Calculations on Y8Co3IrPd2 (Pm) with PET-OMat-S (machine-learned potential) yield a polycrystalline transverse sound velocity of 2.006 km/s and an elastic-constant Debye temperature TD of 238.2 K.
With DFT-HSE06, we obtain for rhombohedral MnNi₃TeSe₃ (No. 160) (remark: doubtful: it includes the strain energy of another functional's geometry) a formation energy of -0.06 eV atom⁻¹.
Calculations on tetragonal In₄PAs₂Sb (No. 111) with DFT-r2SCAN yield a lattice parameter along the a axis of 6.175 angstrom and a c-axis lattice parameter of 6.165 angstrom.
With PBE0-1/3, we obtain for an oxygen-for-chlorine substitution (O(Cl)) (site 1 of 3) in monoclinic CsCaMnCl₆ (No. 5) (1-in-18 replacement) a theoretical energy of the lowest unoccupied state relative to the highest occupied state of 3.312 eV, a net spin magnetization integrated over the cell of 11 μB and a largest single-site spin moment (m_max) of 3.909 μB.
With DFT-r2SCAN, we obtain for a neutral tellurium-on-selenium antisite (Te(Se)) (site 3 of 7) in monoclinic ordered PtSe₁.₄Te₀.₆ (No. 8) (45-site supercell) a N(E) within ~0.4 eV of EF of 0.299 states/eV per atom.
With DSH, we obtain for an aluminum-for-gallium substitution (Al(Ga)) in orthorhombic LaGaO₃ (with 12.5% aluminum) a theoretical maximum bandgap in the neighbourhood of the Fermi energy of 6.777 eV and a theoretical energy of the lowest unoccupied state relative to the highest occupied state of 6.777 eV. When undoped LaGaO3 (Pnma) is measured, the band gap is 4.4 eV.
With PBEsol+DMFT, we obtain for an aluminum-for-cobalt substitution (Al(Co)) (site 1 of 3) in orthorhombic La₂Co₃NiSi₄ (No. 21) (1-in-9 replacement) a largest persistent d-electron local moment in the paramagnet of 0.495 μB and a maximum short-time (τ = 0) d-shell moment of 1.450 μB.
Calculations on monoclinic Ti₃MnO₈ (No. 8) with r2SCAN0 yield a largest single-site spin moment (m_max) of 2.655 μB.